Computed values

Li₄Ag₅CuCd₄In₁₀S₂₄ (space group P4̄), start: HSE06 / GW (G0W0@HSE06) / calculated bandgap energy 1.27 eV
AlB₄C₆N₂ (space group Amm2) / HSE06 / calculated bandgap energy 1.27 eV
BaCu₂Si₂ (space group I4/mmm) / r²SCAN / volume per atom 18.9 Å^3/atom
MgCdO₂ (space group R3̄m) / r²SCAN / E_f -2.06 eV atom⁻¹
ScCoRuSi (space group F4̄3m), compare: mixture / LDA / calculated Eg (LDA) 0.00 eV
AgCuBeGeTe4 (space group I-4) / HSE06 / volume per atom 27.2 Å^3/atom
SO₃ (space group R3̄c) / r2SCAN+rVV10 / E_f -0.36 eV atom⁻¹; vs experimental value: SO3 (β, P21/c): formation enthalpy -105.92 kcal/mol, or -1.1483 eV/atom (298 K)
Hf₇N (space group P6₃/mmc), (101̄0) slab / r²SCAN / surface energy per unit area 2.03 J m-2
Ba₇O₅(O₂)₂ (space group P1̄) / r²SCAN / volume per atom 19.8 Å^3/atom
Na₁₅CuSi₁₆O₁₆N₁₆ (space group P1) / derived from HSE06, and from the study of self-trapping (r2SCAN, with the carrier's self-interaction removed), with any spin-orbit correction / calculated Eg (incl. any SOC shift) − STH level depth 1.97 eV
BiScO4 (space group P2/c) / r²SCAN (remark: no self-trapped carrier was found) / stabilization energy due to electron self-trapping 0.00 eV
Mg₅Pd₂Pt₄Hg (space group P4/mmm) / r²SCAN / mass per unit volume 11.53 g/cm^3 / E_hull (compound itself excluded from the hull) 15 meV per atom / atomisation energy per atom 4.10 eV atom⁻¹ / electronic density of states at the Fermi level N(EF) 0.20 per eV per atom
LiHgGaS₃ (space group Cc), start: r²SCAN / GW (G0W0@r2SCAN) / calculated bandgap energy 3.17 eV
TiV₂Tc₂ (space group I4/mmm), (103) slab / r²SCAN / work function φ 4.31 eV
Bi₂WO₆ (space group C2/m) / r2SCAN+rVV10 / mass per unit volume 9.42 g/cm^3 / E_hull (compound itself excluded from the hull) 21 meV per atom / atomisation energy per atom 5.25 eV atom⁻¹; vs experimental value: Bi2WO6 (Pca21): density 9.5 g/cm³
TaW₃B₄ (space group Pmm2) / r²SCAN / shear elastic modulus 211 GPa / tensile modulus 525 GPa
Bi₂OS₂ (space group P4/nmm) / r2SCAN+rVV10 / magnetization M 0.00 μB per atom
BaSi₂S₅ (space group I4̄2d) / HSE06 / calculated smallest direct band-gap energy Eg,dir 3.93 eV / calculated band gap with SOC 3.91 eV
La3Al5O12 (space group Ia-3d) / PBEsol, at the ground state's structure / estimated depth of the Ce³⁺ 5d level below the conduction band edge 0.27 eV
CsLaThGeS₂ (space group P3m1) / r2SCAN+rVV10 / calculated bandgap energy 0.50 eV
KVTeO₅ (space group P2₁/c), pH: 7 / a Pourbaix diagram (r2SCAN+rVV10, with tabulated energies of ions and oxides) / energy above the Pourbaix hull at pH = 7 and E = 1.23 V 0.13 eV atom⁻¹ / fraction of non-O, non-H atoms dissolved or released as gas at pH 7 and 1.23 V 100 % / volume ratio of oxygen-containing solid products to the parent phase at pH 7 and 1.23 V 0.0
Ni₂PdGa₃ (space group Cmmm), (010) slab, NM calculation / r²SCAN / work function φ 4.19 eV
Hf3Si21N32 (space group P-6) / r²SCAN / volume per atom 10.8 Å^3/atom
Tl₂BaO₂ (space group R3̄m) / r2SCAN+rVV10 / mass per unit volume 8.63 g/cm^3 / E_hull (compound itself excluded from the hull) 28 meV per atom / atomisation energy per atom 4.08 eV atom⁻¹